DFT results

- ZrSSe (P63mc): PET-OMAD-S+D3(BJ) (machine-learned potential) volume per atom 21.8 Å3/atom
- InGa2AlN2Sb2 (Pm): hybrid DFT (HSE06) volume per atom 20.3 Å3/atom
- CuGePS (R3m): PET-OMAD-S (machine-learned potential) volume per atom 18.4 Å3/atom
- marcasite FeTe2, under 4.5 GPa pressure: PET-OMAD-S (machine-learned potential) volume per atom 19.8 Å3/atom; vs observed: FeTe2 (Pnnm) at ambient pressure: volume 21.44 Å³/atom (diffraction)
- NbSi4C5 (P3m1): OFR2 volume per atom 11.2 Å3/atom
- K3MgCdBiO6 (C2): DFT (r2SCAN) volume per atom 14.5 Å3/atom
- Na2HgSnSSe3 (Cm): HISS+SOC volume per atom 29.3 Å3/atom
- HfGe2N4 (I-42d): DFT (r2SCAN) volume per atom 11.7 Å3/atom